First-principles data

ZnCdC2O6 (R-3) by LDA → atomic volume 10 Å3/atom
Al3Cu2Ni2 (No. 12) by GGA-PBE → atomic volume 13 Å3/atom
PtS2Se2Sn (No. 12) by PET-OMat-S+D3(BJ) (machine-learned potential) → atomic volume 22 Å3/atom
As2BaNi2 (No. 12) by GGA-PBEsol → atomic volume 19 Å3/atom
β-diniobium nitride (No. 162) by GGA-PBEsol → atomic volume 13 Å3/atom
CGeSiSn (No. 160) by GGA-PBE → atomic volume 19 Å3/atom
LiAg3H4F8 (R-3m) by SevenNet-l3i5 (machine-learned potential) → atomic volume 13 Å3/atom
CoFe2Ni (No. 47) by SevenNet-l3i5 (machine-learned potential) → atomic volume 11 Å3/atom
WMoSi4 (C2/m) by GGA-PBE → atomic volume 14 Å3/atom
Al3Zn2 (No. 2) by GGA-PBE → atomic volume 16 Å3/atom
cubic FeSbV by PET-OMat-S (machine-learned potential) → atomic volume 16 Å3/atom
PdPb4 (Ccce) by GGA-PBEsol → atomic volume 27 Å3/atom
Bi4SSeTe4 (No. 12) by MACE-MPA-0+D3(BJ) (machine-learned potential) → atomic volume 32 Å3/atom
In4Sb3P (P-43m) by GGA-PBEsol → atomic volume 32 Å3/atom
magnesium silicon nitride (No. 156) by SevenNet-0 (machine-learned potential) → atomic volume 11 Å3/atom
B2Co3Ni (No. 42) by GGA-PBEsol → atomic volume 8 Å3/atom
CHf5N3P (No. 8) by r²SCAN → atomic volume 13 Å3/atom
hexagonal sodium bismuthide (No. 194) by GGA-PBEsol → atomic volume 30 Å3/atom
Cd6S3Se2Te (No. 157) by Stillinger-Weber (force field) → atomic volume 27 Å3/atom
cubic scandium nitride by PET-MAD-S 1.6 (machine-learned potential) → atomic volume 11 Å3/atom [measured: volume = 10.94 Å³/atom (diffraction)]
ilmenite nickel(II) titanate by rigid-ion Morse (force field) → atomic volume 10 Å3/atom [measured: volume = 10.08 Å³/atom (diffraction)]
CoNiSi4 (No. 166) by GGA-PBE → atomic volume 13 Å3/atom
Cl4PbSn (No. 166) by optB88-vdW → atomic volume 29 Å3/atom
wolframite-type magnesium tungstate (No. 13) by r²SCAN → atomic volume 11 Å3/atom [measured: volume = 11.00 Å³/atom (diffraction)]
Al2AsGa2P3 (No. 38) by GFN1-xTB (tight binding) → atomic volume 22 Å3/atom
Na2TaNbO6 (Amm2) by SevenNet-0+D3(BJ) (machine-learned potential) → atomic volume 17 Å3/atom
CsKH2F4 (I422) by RPBE → atomic volume 19 Å3/atom
β-mercury sulfide by PET-OMat-S+D3(BJ) (machine-learned potential) → atomic volume 26 Å3/atom [measured: volume = 25.05 Å³/atom (diffraction)]
ThSc3As4 (Pm-3m) by SCAN → atomic volume 23 Å3/atom
Ga2PAs (Pmn21) by MACE-MPA-0 (machine-learned potential) → atomic volume 22 Å3/atom
Au3In2Sb (No. 12) by MACE-MPA-0 (machine-learned potential) → atomic volume 22 Å3/atom
Ta3Nb3W2 (Pmmm) by LDA → atomic volume 17 Å3/atom